Formula & Symmetry & Case & measured & Functional & Remark & Result \\
\hline
HgZn3S4 & P3m1 & - & - & GW (G0W0 from r²SCAN) & - & calculated smallest direct gap 1.916 eV \\
CdI2-type HfSe2 & - & +4.5% uniaxial deformation along [1-100], cell otherwise fixed & unstrained HfSe2 (1T, P-3m1): smallest direct gap 2.02 eV (reflectivity) & HSE06+D3 & - & calculated smallest direct gap 1.985 eV; hole mass (harmonic mean over directions) 0.271 m_e; uniaxial stress, positive in tension 4.899 GPa \\
Fr3RbAg4 & Pmmm, No. 47 & - & - & TASK & - & calculated smallest direct gap 0.662 eV \\
monoclinic Ba2BiTaO6 & - & - & Ba2BiTaO6 (R-3): band gap 3.2 eV (film, 40 nm, optical absorption) & B3LYP & - & calculated smallest direct gap 4.024 eV \\
C8H7BrO2Ru & P-1, No. 2 & - & - & vdW-DF2 & - & calculated smallest direct gap 2.138 eV \\
C14H16Cl2N2O6 & P-1, No. 2 & pressurized to 1.5 GPa & - & optPBE-vdW & - & calculated smallest direct gap 1.447 eV \\
LuSiO & R-3m, No. 166 & shear strain of +1.12% between the [11-20] and [1-100] directions & - & HSE06 & - & calculated smallest direct gap 1.656 eV; hole mass (harmonic mean over directions) 0.617 m_e; energy relative to the unstrained cell 0.451 meV/atom; shear stress 0.789 GPa \\
TeAsI & P21/m & -1.2% biaxial strain in the (100) plane & - & HSE06+D3 & - & calculated smallest direct gap 1.338 eV; hole mass (harmonic mean over directions) 0.726 m_e; energy relative to the unstrained cell 1.637 meV/atom; mean in-plane stress, positive in tension -0.607 GPa \\
C2H6Cl5SeTa & Cmc21 & - & - & r²SCAN+D3(BJ) & - & calculated smallest direct gap 2.509 eV \\
WTi2S2Se4 & P3m1, No. 156 & in the WMo2S2Se4 lattice & - & HSE06+D3(BJ) & - & calculated smallest direct gap 0.808 eV \\
CFN & I4mm, No. 107 & pressurized to 4 GPa & - & rVV10 & - & calculated smallest direct gap 6.063 eV \\
CuNbO3 & P2_1/c, No. 14 & +1% equibiaxial strain in (001) & unstrained CuNbO3 (C2/m): smallest direct gap 2.09 eV (powder, diffuse reflectance) & HSE06 & - & calculated smallest direct gap 2.012 eV; median energy of the optical transitions 5.941 eV \\
Cu3VO4 & P-3m1, No. 164 & in the Cu3PO4 lattice & Cu3VO4 (I-42m): optical gap 1.17 eV (roughly, at an unstated temperature, by diffuse reflectance, on a powder) & HSE06+D3(BJ) & - & calculated smallest direct gap 2.167 eV \\
Pb2HgSSe2 & Cmc2_1, No. 36 & - & - & HSE06 & - & calculated smallest direct gap 1.579 eV \\
C26H16O2 & P2/c, No. 13 & - & - & RS-DDH & - & calculated smallest direct gap 4.261 eV \\
CaTa2O6 & C2/m & - & - & DD-r²SCANH & - & calculated smallest direct gap 6.940 eV \\
Sc6TeO12 & R-3, No. 148 & - & - & PBE0 & - & calculated smallest direct gap 6.272 eV; median energy of the optical transitions 10.77 eV \\
gamma-InSe & R3m, No. 160 & +1.2% equibiaxial strain in (10-10) & unstrained InSe (rhombohedral, R3m): smallest direct gap 1.35 eV & HSE06+D3 & - & calculated smallest direct gap 1.232 eV; energy relative to the unstrained cell 1.150 meV/atom; mean in-plane stress, positive in tension 0.522 GPa \\
Cd2Zn4S5Te & P3, No. 143 & in the Mg2Zn4S5Te lattice & - & HSE06 & - & calculated smallest direct gap 2.821 eV \\
Ca5P8 & C2/m, No. 12 & -1% equibiaxial strain in (001) & - & HSE06 & - & calculated smallest direct gap 1.901 eV; hole mass (harmonic mean over directions) 0.602 m_e; energy relative to the unstrained cell 1.912 meV/atom; mean in-plane stress, positive in tension -1.286 GPa \\
LuHI2 & P63/mmc & +1.6% uniaxial strain along [11-20], other dimensions held & - & HSE06+D3 & - & calculated smallest direct gap 4.030 eV; energy relative to the unstrained cell 1.556 meV/atom \\
chalcopyrite AgGaS2 & - & +1.6% equibiaxial strain in (100) & unstrained AgGaS2 (I-42d): band gap 2.7 eV (300 K, thermal gap) & r²SCAN & - & calculated smallest direct gap 1.491 eV \\
Li2PbF6 & R3, No. 146 & - & - & HSE06 & - & calculated smallest direct gap 5.657 eV \\
Hg2SO4 & P2/c, No. 13 & uniaxially strained by -2.4% along [010] & - & HSE06@PBE & - & calculated smallest direct gap 4.067 eV \\
BaAgCuSe2 & Cmme, No. 67 & - & - & HSE12+SOC & - & calculated smallest direct gap 2.585 eV; hole mass (harmonic mean over directions) 0.478 m_e \\
C6H2Br4 & P2_1/c, No. 14 & in the C6H2Cl4 lattice & - & DD-RSH-CAM & - & calculated smallest direct gap 5.516 eV \\
TlH2N & P2_1/m, No. 11 & +1.5% equibiaxial strain in (001) & - & vdW-DF2 & doubtful: a label or description may not fit the structure that was computed & calculated smallest direct gap 1.116 eV \\
Pb2HfZrO6 & Fm-3m & - & - & GW (G0W0 from HSE06) & - & calculated smallest direct gap 3.115 eV \\
Ag2O3 & Fdd2, No. 43 & - & - & HSEsol & - & calculated smallest direct gap 1.848 eV \\
CdS & R3m & at 4.5 GPa & CdS (P63mc) at ambient pressure: band gap 2.42 eV (bulk) & r²SCAN+SOC & - & calculated smallest direct gap 1.733 eV \\
SnGeBi4Se8 & - & 2D sheet & - & mTASK & - & calculated smallest direct gap 0.631 eV \\
SrPtO3 & P6_322, No. 182 & in the CaPtO3 lattice & - & M06-HF & - & calculated smallest direct gap 11.16 eV \\